First-principles data

formula	space group	theory	result	expt.
BaCd(O2)2	P21/c	r2SCANh	theoretical minimum direct band gap 3.36 eV; density ρ 5.83 g cm⁻³	-
AlSbO4	Cmmm	HSE	theoretical minimum direct band gap 3.82 eV; theoretical band-gap energy (incl. SOC) 3.82 eV	-
kesterite copper zinc silicon selenide	-	HSE	theoretical minimum direct band gap 1.94 eV; theoretical band-gap energy (incl. SOC) 1.87 eV	Cu2ZnSiSe4 (wurtz-stannite, Pmn21): smallest direct gap = 2.35 eV (300 K), band gap = 2.15 eV (indirect, E perpendicular to c, extrapolated to 0 K)
monoclinic ordered Ge₀.₅Si₀.₅PH	Cm	r²SCAN	theoretical minimum direct band gap 2.46 eV	-
FeHfTe	F-43m	HSE	theoretical minimum direct band gap 2.26 eV; theoretical band-gap energy (incl. SOC) 1.79 eV	-
cubic Hf3N4	I-43d	HSE	theoretical minimum direct band gap 1.95 eV; theoretical band-gap energy (incl. SOC) 1.83 eV	band gap = 2.05 eV (soft X-ray absorption and emission spectroscopy)
orthorhombic Cu3 S3 Se1 V1	Pmn2₁	HSE	theoretical minimum direct band gap 1.28 eV; theoretical band-gap energy (incl. SOC) 0.94 eV	-
rhombohedral Ba1 Bi2 Li6 Te1	R3m	HSE06+D3	theoretical minimum direct band gap 1.68 eV; density ρ 5.63 g cm⁻³; ΔE vs. competing phases 23 meV atom⁻¹	-
orthorhombic Au2 Ba1 Si1 Te4	I222	r2SCANh	theoretical minimum direct band gap 1.05 eV; density ρ 6.58 g cm⁻³; ΔE vs. competing phases 0 meV atom⁻¹	-
triclinic B2 F7 N1 O1	P1	HSE	theoretical minimum direct band gap 4.89 eV	-
orthorhombic O5 Si2 Zn1	Cccm	HSE	theoretical minimum direct band gap 6.27 eV	-
cubic Au3 Sb4 Sc3	I4̄3d	HSE	theoretical minimum direct band gap 1.05 eV; theoretical band-gap energy (incl. SOC) 0.76 eV	-